DFT results

Within r²SCAN, distrontium iridium tetroxide (Sr2IrO4) (I4_1/acd) is found to have a cell volume per atom of 13.9 A^3/atom. Experiment gives it a volume of 13.89 Å³/atom (diffraction).